DFT results

Task: estimate the PBE+U result for FeNa4F7 [F-43m, no. 216].
Answer: volume per atom 17.4 Å³ per atom

Task: estimate the DFT-LDA result for sulvanite Cu3NbS4 [P-43m].
Answer: harmonic mean of the directional hole effective masses 0.724 m_e

Q: What does GGA-PBE give for L12 SnPt3 [Pm-3m, no. 221] (pressurized to 4 GPa)?
A: The density of states N(E) averaged over approximately EF ± 0.2 eV is 0.296 states/eV per atom and the ⟨vF⟩ is 3.079 10⁵ m/s.

Task: estimate the MACE-MPA-0 (machine-learned potential) result for rutile (TiO2) ((001) in-plane biaxial strain of +0.75%) (remark: without LO-TO splitting).
Answer: highest-frequency Γ mode without LO–TO splitting 746 1/cm
In the lab, unstrained TiO2 (rutile, P42/mnm) shows a highest zone-centre phonon of 826 cm⁻¹ (Raman).

Q: What does PBE+D3(BJ) give for W3MoS2Se6 [P3m1] (+1.6% biaxial strain in the (0001) plane, other dimensions held)?
A: The ⟨dNN⟩ is 2.504 Å, the shortest Mo nearest-neighbour distance is 2.427 Å and the longest Mo bond length in the first coordination shell is 2.540 Å.

Q: What does GGA-PBEsol give for HfSiCN [R3m, no. 160] (remark: without LO-TO splitting)?
A: The highest-frequency Γ mode without LO–TO splitting is 726 1/cm.

Task: estimate the GGA-PBE result for TaSbO5 [I4mm].
Answer: density 4.825 g/cm³, ⟨dNN⟩ 1.908 Å, a-axis length 5.323 Å, unit-cell parameter c 9.296 Å and average Sb-site bond length (5 nearest neighbors) 1.925 Å

Q: What does DFT-LDA give for GeSi2N4 [Pm, no. 6] (pressurized to 3 GPa)?
A: The electron effective mass is 0.54 m_e.

Task: estimate the GGA-PBEsol result for Cu2Li2NCl [Immm, no. 71] ((010) in-plane biaxial strain of +0.5%).
Answer: computed direct band gap 1.728 eV

Q: What does GGA-PBEsol give for In2Zn2MgO6 [R3m, no. 160] ((0001) in-plane biaxial strain of +1.6%)?
A: The electron effective mass is 0.18 m_e.

Task: estimate the GGA-PBEsol result for AlScN2 [R-3m, no. 166] ((10-10) in-plane biaxial strain of -0.5%).
Answer: harmonic mean of the directional hole effective masses 0.484 m_e, strain energy 0.870 meV per atom and mean in-plane stress (negative in compression) -2.651 GPa

Task: estimate the PBE+U result for FeSc2Sr2O6 [P1, no. 1].
Answer: volume per atom 14.4 Å³ per atom

Task: estimate the MACE-MPA-0 (machine-learned potential) result for Al2LuYO6 [P-3m1, no. 164].
Answer: Hill-averaged shear modulus GH 84.77 GPa, isotropic Young's modulus in the Voigt–Reuss–Hill (VRH) scheme 218.4 GPa, C11 241.6 GPa, C12 115.8 GPa, C13 142.2 GPa and C33 273.9 GPa

Task: estimate the GGA-PBEsol result for AlRuAuCo [Pmmm, no. 47] (pressurized to 9 GPa).
Answer: density of states N(E) averaged over approximately EF ± 0.2 eV 1.069 states/eV per atom, ⟨vF⟩ 2.334 10⁵ m/s, electron spin polarization in an energy window around EF -52.28 % and maximum local spin moment 1.612 Bohr magnetons

Q: What does GGA-PBE give for InGaAs2 [P3m1] (at 4 GPa)?
A: The a-axis length is 4.118 Å, the unit-cell parameter c is 6.818 Å, the density is 5.544 g/cm³, the ⟨dNN⟩ is 2.494 Å and the average In-site bond length (4 nearest neighbors) is 2.584 Å.

Task: estimate the DFT-LDA result for Cd3S2Te [P3m1, no. 156] ((0001) in-plane biaxial strain of -3%).
Answer: (0001) out-of-plane strain 2.727 %